DFT results

Crystal & Symmetry & Functional & Remark & Result & lab value \\
\hline
tetragonal AgAl & P4/mmm & MACE-MPA-0 (machine-learned potential) & - & average volume per atom 16.8 A^3/atom & AgAl (R-3m): volume 17.18 Å³/atom (diffraction) \\
rhombohedral Mg$_2$Mn$_5$Se$_2$Te$_5$ & R3m & DFT (r2SCAN) & not the ground state & largest atomic spin magnetic moment 4.624 μ_B & - \\